In the lab, unstrained SrCeO3 (monoclinic perovskite) shows a density of 5.765 g/cm³ (theoretical density). SrCeO3 (P3m1) (-1% biaxial strain in the (0001) plane) was studied in PBE, where its lattice parameter along the a axis equals 3.823 Å, its cell length c equals 6.146 Å, its ρ equals 5.885 g/cm^3, its mean nearest-neighbour distance equals 2.304 Å, its shortest Ce nearest-neighbour distance equals 2.157 Å and its distance from Ce to its farthest first-shell neighbor equals 2.554 Å.
Within SevenNet-0 (machine-learned potential), HgMg3S2Se2 (P3m1) is found to have a formation energy per atom of -1.01 eV/atom.
Experimentally, unstrained ZnS (16-layer polytype, P63mc) has a volume of 19.78 Å³/atom (diffraction). hexagonal ZnS (P63mc) ((0001) in-plane biaxial strain of -0.8%) was studied in PBEsol, where its cell volume per atom equals 19.0 Å³/atom.
FeB-type HfSi (Pnma) (+2% axial strain along [100] at fixed cross-section) was studied in LDA, where its calculated band gap equals 0.00 eV.
Within GLLB-SC, SbI3 (P63) (-3.6% uniaxial strain along [11-20], other dimensions held) is found to have an electron effective mass of 0.46 m₀.
Ag3Cu3Sn2 (Pm) was studied in r2SCAN (remark: doubtful: it includes the strain energy of another functional's geometry), where its formation energy per atom equals 0.10 eV/atom.
Within PBE, GaAl2Sb3 (Imm2) (-1% uniaxial strain along [010]) (remark: doubtful) is found to have an electron effective mass of 0.14 m₀.
Within SCAN, Hf2WRuN4 (Pmmm) is found to have a calculated band gap of 0.00 eV.